First-principles data

In₂SbAs [P4̄m2], (100) facet, t_film = 20.4 Å | PBEsol0 | calculated Eg^dir 1.118 eV [lab value: InAs0.50Sb0.50 (alloy, zinc blende, F-43m): band gap 0.11 eV (film, 5 K, magneto-infrared transmission)]
Zn₂Cd₂S₃Se [Pm] | r2SCAN | a 6.968 Å | unit-cell parameter b 4.026 Å | unit-cell parameter c 7.015 Å
β-quicksilver, (110) facet, t_film = 13.4 Å | PBEsol | WF 4.51 eV [lab value: Hg (solid, R-3m): work function 4.43 eV (polycrystal, 173 K)]
CdZnS2 [P-4m2], Ag substituting for Cd, 1 in 8 | LDA | calculated largest energy gap near the Fermi level 1.107 eV | calculated occupied-unoccupied gap 0.000 eV
Nb3VSe4Te4 [P3m1] | PBE+D3(BJ) | density of states within about 0.4 eV of the Fermi energy 0.716 states/eV per atom | spin polarisation in the vicinity of the Fermi level -3.53 % | largest local spin magnetic moment μ_spin 0.794 Bohr magnetons
TiPN3 [Amm2], neutral P vacancy, 30-atom cell | LDA | calculated occupied-unoccupied gap 0.000 eV
WTa [P2/m] | PBE | volume per atom 17.1 Å3/atom
NiCo2Ge2 [P3m1] | LDA (remark: without LO-TO splitting) | ω_max(Γ) 362 cm-1
MoZrHfN₃ [P3m1], V_N× (site 1 of 6), 48 atoms/cell | LDA | average nearest-neighbor outward relaxation at the defect site 0.022 Å | greatest distance moved by any host atom 0.036 Å
monoclinic zirconium(IV) oxide, (001) facet, t_film = 10.6 Å | LDA | ionization energy 7.47 eV
FeHfCu₆Sb₄ [I4mm] | WC (remark: doubtful: it includes the strain energy of another functional's geometry) | E_f 0.11 eV atom⁻¹
MoWTe₄ [Pmn2₁], 2D sheet, 2 monolayers | LDA (remark: doubtful: the result may have an error that comes from the set-up or the analysis) | WF 4.68 eV